DFT results

triclinic CuWO4; vdW-DF3-opt2; calculated E_g (direct): 0.60 eV
zero-dimensional perovskite Cs4PbBr6 (space group R-3c); r²SCAN+D4; a-axis length: 13.744 Å; unit-cell parameter c: 17.354 Å [experimental value: a = 13.695, c = 17.303 Å (single crystal, single-crystal X-ray diffraction)]
UB4 (space group P4/mbm); r²SCAN+D4; mean atomic volume: 10.0 A^3/atom [experimental value: volume = 9.97 Å³/atom (diffraction)]
topaz-OH (Al2SiO4(OH)2) (space group Pnma); vdW-DF3-opt2; calculated E_g (direct): 5.35 eV
D023 HfAl3; BLYP; mean atomic volume: 17.8 A^3/atom
ZrSnS3 (space group Pnma); r²SCAN+rVV10; ω_max(Γ) with LO-TO splitting: 339 cm-1
Ta3N5 (space group Cmcm); vdW-DF2; mean atomic volume: 13.6 A^3/atom [experimental value: volume = 12.73 Å³/atom (diffraction)]
half-Heusler GdPdBi; PBE0; formation energy: -1.16 eV atom⁻¹
CsGeI3 (space group R3m); PBE+D3; formation energy: -0.86 eV atom⁻¹
ZrSe3 (space group P21/m); BEEF-vdW; calculated E_g (direct): 0.76 eV
chalcopyrite ZnSnAs2; AM05; G_iso: 33.0 GPa; E_iso: 83.4 GPa; polycrystalline Poisson's ratio ν: 0.262; elastic tensor component C11: 87.2 GPa; elastic tensor component C12: 44.3 GPa; elastic tensor component C13: 43.6 GPa [experimental value: Young's modulus = 98 GPa]
α-Mn3O4; r²SCAN+D3 (remark: D3 may have made this false); G_iso: 47.6 GPa; E_iso: 129 GPa; polycrystalline Poisson's ratio ν: 0.354; elastic tensor component C11: 272 GPa; elastic tensor component C12: 93.2 GPa; elastic tensor component C13: 111 GPa
rock-salt NaBr (space group Fm-3m); RPBE (remark: without LO-TO splitting); top zone-centre optical mode: 104 cm-1 [experimental value: NaBr (Fm-3m): highest zone-centre phonon = 135 cm⁻¹ (film, far-infrared transmission)]
PbCu2O2 (space group C2/c); PBE0; calculated E_g (direct): 2.61 eV [experimental value: band gap = 1.7 eV (powder, optical measurement)]
NaOsO3 (space group Pnma); revPBE+D3 (remark: in its own antiferromagnetic order); net spin moment: 0.00 μ_B/atom
Rb5Li6B11O22 (space group C2); r²SCAN+rVV10; formation energy: -2.53 eV atom⁻¹
scheelite-type KIO4; B3LYP; mean atomic volume: 18.4 A^3/atom [experimental value: volume = 17.49 Å³/atom (diffraction)]
celestine (SrSO4); DFT (PBE); a-axis length: 8.460 Å; cell parameter along the b axis: 5.461 Å; unit-cell parameter c: 6.971 Å [experimental value: a = 8.36, b = 5.352, c = 6.858 Å (diffraction, on the paper's own axes)]
galena (PbS) (space group Fm-3m); OFR2; formation energy: -0.62 eV atom⁻¹ [experimental value: formation enthalpy = -100.42 kJ/mol (298.15 K)]
BiTeI (space group P3m1); r²SCAN-L; mean atomic volume: 40.6 A^3/atom
AlB2-type TaB2; DFT (PBEsol); a-axis length: 3.087 Å; unit-cell parameter c: 3.282 Å [experimental value: a = 3.1, c = 3.3 Å (hexagonal)]
ZnCr2O4 (space group Fd-3m), on the r2SCAN+U structure; r²SCAN+U with independent particles and r²SCAN+U's gap; optical dielectric constant: 4.86
Ce2O3 (space group P-3m1); revTPSS; formation energy: -3.29 eV atom⁻¹ [experimental value: formation enthalpy = -429.31 kcal/mol (hexagonal, 298.15 K, oxygen bomb calorimetry)]
B2 TmAu; vdW-DF-cx; mean atomic volume: 21.4 A^3/atom [experimental value: volume = 21.80 Å³/atom (diffraction)]
zircon LuVO4; hybrid DFT (HSE06); ω_max(Γ) with LO-TO splitting: 995 cm-1
rock-salt SrSe (space group Fm-3m), on the r2SCAN+rVV10 structure; HSE06 with spin-orbit coupling; calculated band-gap energy: 2.92 eV [experimental value: band gap = 3.81 eV (NaCl structure, 2 K, indirect, X-Gamma)]
VOCl (space group Pmmn); r²SCANh; mean atomic volume: 17.0 A^3/atom [experimental value: volume = 16.44 Å³/atom (diffraction)]
TmAu2 (space group I4/mmm); RPBE; a-axis length: 3.742 Å; unit-cell parameter c: 9.074 Å [experimental value: a = 3.648, c = 8.9 Å (MoSi2 type)]
tetragonal LiYF4; PBE0; calculated band-gap energy: 11.06 eV [experimental value: band gap = 10.3 eV (scheelite, single crystal)]
FeCr2O4 (space group Fd-3m); vdW-DF3-opt2; Fe spin moment: 3.06 μ_B; Cr spin moment: 2.31 μ_B
Sm4GaSbS9 (space group Aea2), on the r2SCAN structure; B3LYP (remark: 4f levels left out); calculated E_g (direct): 3.55 eV [experimental value: band gap = 2.23 eV (orthorhombic)]
Rb2CuCl4 (space group Cmce); PBE+D3, Reuss's bound, as under hydrostatic pressure; bulk modulus: 16 GPa